revPBE run on intermetallic LaPd2Al2(100) surface (No. 129), 8.8 Å film finished: workfunction = 3.7 eV
DFT (PBE) run on Co2HfSi2 (cobalt hafnium silicide) (No. 139), (100) surface plane, 7.4 Å film finished: workfunction = 4.6 eV
optB86b-vdW run on pyrite-type SiP2 (Pa-3), (001) surface, 11.4 Å film (remark: doubtful) finished: workfunction = 5.1 eV
r2SCAN meta-GGA run on Ta2MoCo9 (R-3m), (0001) surface, 6.1 Å film finished: workfunction = 5.0 eV
RPBE run on C54 TiGe2 (Fddd), (100) surface, 3.8 Å film finished: workfunction = 4.0 eV
DFT (PBE) run on intermetallic NiFe(10-10) surface (No. 166), 3.6 Å film finished: workfunction = 4.5 eV
DFT (PBEsol) run on molybdenum (Mo), slab cut parallel to the (001) plane, about 8 Å thick, with Nb for the outermost Mo finished: workfunction = 3.9 eV
DFT (PBEsol) run on WGeSi (Cmcm), (001) surface, 6.9 Å film finished: workfunction = 4.4 eV
DFT (PBE) run on intermetallic Ni3Cu3Al2(11-20) surface (No. 166), 6.1 Å film finished: workfunction = 4.8 eV
SCAN run on elemental tantalum (Ta), slab cut parallel to the (001) plane, about 10 Å thick finished: workfunction = 3.8 eV
DFT-LDA run on 4Hb-tantalum(IV) selenide (No. 194), ultrathin sheet, 1 layer finished: workfunction = 4.9 eV
DFT (PBEsol) run on platinum disulphide (PtS2) (No. 58), (001) surface plane, 9.2 Å film finished: workfunction = 5.0 eV
DFT (PBE) run on trinickel disulphide (Ni3S2) (No. 155), (10-11) surface plane, 8.1 Å film finished: workfunction = 4.6 eV
DFT (PBE) run on YCu (Pm-3m), (110) surface, 9.7 Å film finished: workfunction = 3.2 eV
DFT (PBEsol) run on calcium monosilicide (CaSi), slab cut parallel to the (001) plane, about 8 Å thick, with La for the outermost Ca finished: workfunction = 2.7 eV
PBEsol+D3(BJ) run on BiSbTe3, Si substituting for Bi in a sheet, 25% Si finished: workfunction = 4.8 eV
r2SCAN meta-GGA run on TaWN2 (tantalum tungsten nitride) (No. 156), (11-20) surface plane, 7.6 Å film finished: workfunction = 3.8 eV
PBE+D3 run on CuSnO2 (copper tin oxide) (No. 99), ultrathin sheet, 2 layers (remark: doubtful: the k-mesh, or the interpolation on it, may be too coarse) finished: workfunction = 5.1 eV
DFT (PBE) run on WNbO4 (Cmmm), (010) surface, 7.0 Å film finished: workfunction = 5.2 eV
DFT (PBE) run on TiSnS2Se2 (No. 8), ultrathin sheet, 1 layer (remark: doubtful) finished: workfunction = 5.9 eV
DFT (PBEsol) run on LiNiP (lithium nickel phosphide), slab cut parallel to the (100) plane, about 8 Å thick (on the ordered crystal's own axes) finished: workfunction = 4.4 eV
r2SCAN meta-GGA run on platinum (Pt), (001) surface plane, 4.0 Å film finished: workfunction = 5.8 eV; vs expt.: Pt (fcc, Fm-3m): work function 5.65 eV (298 K)
r2SCAN meta-GGA run on PdTa2Se5, neutral Pd vacancy in a sheet, 32-atom cell finished: workfunction = 5.3 eV
vdW-DF-cx run on TiNbCN(11-20) surface (No. 156), 7.4 Å film finished: workfunction = 3.5 eV
DFT (PBE) run on Sb2Se2Te, neutral Sb vacancy (next to 3 Se and 3 Te) in a sheet, under +1.5% of biaxial strain in its plane, 35-atom cell (remark: doubtful) finished: workfunction = 5.2 eV
DFT (PBE) run on Ta2AsP(010) surface (No. 44), 8.5 Å film finished: workfunction = 4.7 eV
r2SCAN meta-GGA run on Hf2PtNiSn2 (R3m), (11-20) surface, 8.7 Å film finished: workfunction = 4.3 eV
r2SCAN meta-GGA run on 4H-niobium(IV) selenide, ultrathin sheet, 3 layers finished: workfunction = 5.7 eV; vs expt.: NbSe2 (P63/mmc): work function 5.9 eV
DFT (PBE) run on RuP (Pnma), (100) surface, 5.5 Å film finished: workfunction = 4.8 eV
DFT (PBE) run on TiGeSi(110) surface (No. 22), 6.4 Å film finished: workfunction = 4.6 eV
DFT (PBE) run on TiNbB2 (titanium niobium boride) (No. 31), (100) surface plane, 7.7 Å film finished: workfunction = 3.9 eV
PW91 run on elemental gallium-I(010) surface, 15.3 Å film finished: workfunction = 4.6 eV; vs expt.: Ga (Cmce): work function 4.2 eV